## L12 Pt3Ag (Pm-3m)
PW91 results
mean atomic volume: 16.0 Å3/atom
observed: volume 14.83 Å³/atom (diffraction)